* AuCuO4 (space group Amm2): DFT (PBEsol) volume 11 Å³ per atom
* rock salt CeTe, under biaxial strain of +1.5% in the (001) plane: CHGNet 0.3.0 (machine-learned potential) volume 33 Å³ per atom [measured: unstrained CeTe (Fm-3m): volume = 31.95 Å³/atom (diffraction)]
* T′-Pr<sub>2</sub>CuO<sub>4</sub>, under biaxial strain of +2.4% in the (001) plane: DFT (r2SCAN) net moment 0.5 μB per atom
* CdCuO<sub>2</sub> (space group No. 123): rev-vdW-DF2 volume 12 Å³ per atom
* PbCdF4 (space group P4/mmm): PW91 calculated smallest direct gap 3.563 eV
* Mg<sub>2</sub>Zn<sub>3</sub>O<sub>5</sub> (space group No. 8), [100] axis strained by +1.5%, remaining dimensions unchanged: rigid-ion Morse (force field) energy relative to the unstrained cell 1.815 meV/atom, uniaxial stress, positive in tension 3.269 GPa
* Ag3Zn (space group R-3m): PET-OMat-S (machine-learned potential) (remark: without LO-TO splitting) top optical phonon 173 cm⁻¹
* CoBr<sub>2</sub>, ultrathin sheet: DFT (PBEsol) net moment 1.0 μB per atom
* wurtzite BeTe: DFT (PBE) volume 23 Å³ per atom
* rock salt GeSe: PW91 shear modulus (Hill average) 44.44 GPa, Young's modulus (Hill average) 106.6 GPa, elastic constant C11 160.1 GPa, elastic constant C12 8.67 GPa, elastic constant C44 30.63 GPa, Poisson's ratio (Hill average) 0.200
* SiV<sub>2</sub>MoO<sub>10</sub>, ultrathin sheet, uniaxial strain of +3% in the sheet plane, transverse to the shortest primitive vector: DFT (LDA) electron affinity 6.6 eV
* NbPt<sub>2</sub>Te<sub>6</sub> (space group No. 12): PBE+D3(BJ) volume 25 Å³ per atom